When WMoSe6 (P4mm) is calculated with LDA (remark: doubtful), the DOS within ~0.2 eV of EF is 0.321 states/eV per atom. We ran r2SCAN on TaSiC2 (P3m1, no. 156) (under biaxial strain of +2.25% in the (0001) plane) and found that its theoretical E_gap is 0.00 eV. We ran PBEsol on silver sulfide (Ag2S) (Cmcm, no. 63) (under biaxial strain of -1.2% in the (100) plane) and found that its min. optical phonon freq. at Γ (imag. as negative) is 37.41 1/cm. We ran MACE-MPA-0 (machine-learned potential) on nickel (Ni) (initial structure: Fmmm) and found that its V/N is 10.9 Å3/atom. Experimentally, it has a volume of 10.94 Å³/atom (diffraction). We ran PBEsol on Mo2NbN3 (P-6m2, no. 187) (under biaxial strain of -1% in the (10-10) plane) and found that its DOS within ~0.4 eV of EF is 0.418 states/eV per atom, its total energy per atom referenced to zero strain is 4.573 meV/atom and its mean in-plane normal stress in the tension-positive convention is -7.193 GPa. When rock-salt scandium nitride is calculated with PBE (remark: without LO-TO splitting), the highest optical phonon frequency at Γ is 283 1/cm. Measurements on ScN (Fm-3m) find a highest zone-centre phonon of 340.7 cm⁻¹ (film, spectroscopic ellipsometry). We ran PBEsol on GeZr2TiO8 (C2/m, no. 12) and found that its effective mass of electrons is 0.71 m_0. When 2H-tungsten ditelluride is calculated with HSE06@PBE, the theoretical E_gap is 1.21 eV. As measured, WTe2 (6-layer polytype, Pmn21) has a band gap of 0.03 eV (film, doped, 2 layers, 10 K, ARPES). We ran LDA on a 2D form of Ge2PBr (uniaxial strain of +1.2% parallel to the shortest primitive vector) and found that its effective mass of electrons is 0.17 m_0. We ran SevenNet-0 (machine-learned potential) on Co3Cu (R-3m, no. 166) (remark: without LO-TO splitting) and found that its highest optical phonon frequency at Γ is 211 1/cm. When RbCs3Cl4 (P4/mmm, no. 123) is calculated with rSCAN (remark: doubtful: it includes the strain energy of another functional's geometry), the ΔE relative to the Cmmm ordered structure (33% unlike pairs) is 0.491 meV/atom. We ran PBEsol on zirconium germanate (ZrGeO4) (P2_1/c, no. 14) and found that its bulk modulus K is 214 GPa. In the lab, ZrGeO4 (I41/a) shows a bulk modulus of 238 GPa (high-pressure angle-dispersive powder X-ray diffraction).